Simulation summary

1. C$_{16}$H$_{10}$O$_4$S$_{10}$ (P$\bar{1}$): HSE06+D3(BJ) (remark: without LO-TO splitting) ω$_{max}$(Γ) 3204 1/cm
2. C16H6F4N2O2 (P21/c), at 2 GPa: rVV10 (remark: doubtful: two programs disagree under rVV10) electron band mass 3.81 m₀
3. CsRbOsO4 (I-4), I-4 order with 78% unlike pairs: GGA-PBEsol total energy minus that of the I$\bar{4}$ configuration in which 100% of pairs are unlike -0.414 meV per atom
4. LiGe$_2$ (R$\bar{3}$m), +2% uniaxial strain along [0001]: SCAN+rVV10 near-Fermi-level density of states (DOS, window half-width ≈ 0.2 eV) 0.345 states/eV per atom, ⟨v$_F$⟩ 6.949 10⁵ m/s
5. Rb$_2$Cu$_2$STe (Amm2): HSE longest Te–X distance (X = first-shell neighbor) 2.453 Å
6. Li14Mn2O9 (P-3), +3% biaxial strain in the (0001) plane: rigid-ion Morse (force field) E$_{strain}$ 7.338 meV per atom, mean in-plane normal stress in the tension-positive convention 3.900 GPa
7. RbMgCrCl$_6$ (P312): HSE magnetization M 0.33 μ_B/atom
8. BaCa3S4 (Cmmm), Imma order: B1WC (remark: doubtful: it includes the strain energy of another functional's geometry) relative energy vs. Cmmm ordering -0.029 meV per atom
9. Li$_2$CdSn (Fm$\bar{3}$m): LDA formation energy -0.39 eV per atom
10. MoTi$_2$SSe$_5$ (P3m1): HSE near-Fermi-level density of states (DOS, window half-width ≈ 0.2 eV) 0.179 states/eV per atom
11. SrPbH$_2$O$_2$ClBr (P3m1), -0.8% uniaxial strain along [11-20]: HSE average transverse strain 0.264 %
12. TiNi$_3$SiGe (P$\bar{6}$m2): MACE-MPA-0 (machine-learned potential) formation energy -0.28 eV per atom
13. V$_2$CrRuN$_4$ (P3m1), -1.2% uniaxial strain along [1-100]: r2SCAN-L near-Fermi-level density of states (DOS, window half-width ≈ 0.2 eV) 0.627 states/eV per atom
14. Cu$_2$HgZrS$_2$Te$_2$ (C2), -0.75% uniaxial strain along [001]: PET-OMat-S (machine-learned potential) V/N 25.8 Å³ per atom
15. Ba$_4$Zr$_3$O$_{10}$ (I4/mmm), at 8 GPa: r²SCAN a 4.137 Å, lattice constant c 29.71 Å, volumetric mass density 6.419 g/cc, mean nearest-neighbor separation 2.226 Å, minimum distance from Zr to its nearest neighbors 2.069 Å, longest Zr–X distance (X = first-shell neighbor) 2.095 Å
16. TiMoSe$_2$Te$_2$ (P3m1): rev-vdW-DF2 calculated band gap 0.00 eV
17. NbAlCo$_2$ (Amm2): RPA@r2SCAN (remark: doubtful: it includes the strain energy of another functional's geometry) formation energy -0.19 eV per atom
18. Na$_4$TeO$_5$ (I4), +1% biaxial strain in the (110) plane: HSE V/N 13.2 Å³ per atom; vs lab value: unstrained Na4TeO5 (P-1): volume = 11.88 Å³/atom (diffraction)
19. MgCd$_6$ZnS$_8$ (P$\bar{4}$2m), at 4 GPa: GGA-PBEsol electron band mass 0.15 m₀
20. YNiLi (Pmma): r²SCAN V/N 21.1 Å³ per atom
21. Ag$_2$Sb$_2$SeS$_5$ (Cm): r²SCAN minimum distance from Ag to its nearest neighbors 2.562 Å, longest Ag–X distance (X = first-shell neighbor) 2.745 Å
22. C$_4$H$_4$As$_8$ (P2$_1$/c), at 4 GPa: PBE0 calculated minimum direct band gap 0.585 eV
23. TaVP$_2$O$_{10}$ (P4mm), at 6 GPa: HSE V/N 11.1 Å³ per atom
24. Ba$_2$TiSnO$_6$ (P4/mmm), P4/mmm order with 33% unlike pairs: HSE relative energy vs. Fm$\bar{3}$m ordering 11.46 meV per atom